Experimentally, LaPdBi (F-43m) has a band gap of 0.05 eV (polycrystal, thermal activation of resistivity above room temperature). According to r2SCAN with spin-orbit coupling, cubic LaPdBi (space group F-43m) has an E<sub>g</sub> (r2SCAN+SOC) of 0.17 eV.
According to r2SCAN with spin-orbit coupling, trigonal SrZn<sub>2</sub>As<sub>2</sub> (space group P-3m1) has an E<sub>g</sub> (r2SCAN+SOC) of 0.59 eV.
At the r2SCAN with spin-orbit coupling level, cubic K<sub>3</sub>TlF<sub>4</sub> (space group Pm-3m) shows an E<sub>g</sub> (r2SCAN+SOC) of 3.49 eV.
According to r2SCAN with spin-orbit coupling, KSnP (space group P3m1) has an E<sub>g</sub> (r2SCAN+SOC) of 1.21 eV.
Experimentally, CdIn2Te4 (I-4) has a band gap of 1.27 eV (optical absorption). According to r2SCAN with spin-orbit coupling, defect chalcopyrite cadmium indium telluride has an E<sub>g</sub> (r2SCAN+SOC) of 1.10 eV.
According to r2SCAN with spin-orbit coupling, trigonal Ga<sub>2</sub>Sb<sub>2</sub>Te<sub>5</sub> (space group P3m1) has an E<sub>g</sub> (r2SCAN+SOC) of 0.13 eV.
According to r2SCAN with spin-orbit coupling, orthorhombic Cd<sub>3</sub>PoSe<sub>2</sub> (space group Imm2) has an E<sub>g</sub> (r2SCAN+SOC) of 0.06 eV.
According to r2SCAN with spin-orbit coupling, monoclinic indium selenochloride (space group Cm) has an E<sub>g</sub> (r2SCAN+SOC) of 2.12 eV.
According to r2SCAN with spin-orbit coupling, trigonal Cs<sub>2</sub>K<sub>2</sub>HgS<sub>2</sub> (space group P3m1) has an E<sub>g</sub> (r2SCAN+SOC) of 1.33 eV.
At the r2SCAN with spin-orbit coupling level, Na2LiSb (space group P63/mmc) shows an E<sub>g</sub> (r2SCAN+SOC) of 1.03 eV.
At the r2SCAN with spin-orbit coupling level, monoclinic ordered PbI<sub>1.5</sub>Br<sub>0.5</sub> (space group P2<sub>1</sub>/m) shows an E<sub>g</sub> (r2SCAN+SOC) of 1.89 eV.
At the r2SCAN with spin-orbit coupling level, tetragonal TlAgHgI<sub>4</sub> (space group I-4) shows an E<sub>g</sub> (r2SCAN+SOC) of 2.15 eV.
According to r2SCAN with spin-orbit coupling, Bi2InPSe3 (space group P3m1) has an E<sub>g</sub> (r2SCAN+SOC) of 0.21 eV.
According to r2SCAN with spin-orbit coupling, tetragonal Rb<sub>4</sub>AuCl<sub>3</sub> (space group P4/mmm) has an E<sub>g</sub> (r2SCAN+SOC) of 2.60 eV.
According to r2SCAN with spin-orbit coupling, orthorhombic GaHTe (space group Cmc2<sub>1</sub>) has an E<sub>g</sub> (r2SCAN+SOC) of 2.43 eV.
According to r2SCAN with spin-orbit coupling, half-Heusler ZrIrAs has an E<sub>g</sub> (r2SCAN+SOC) of 0.54 eV.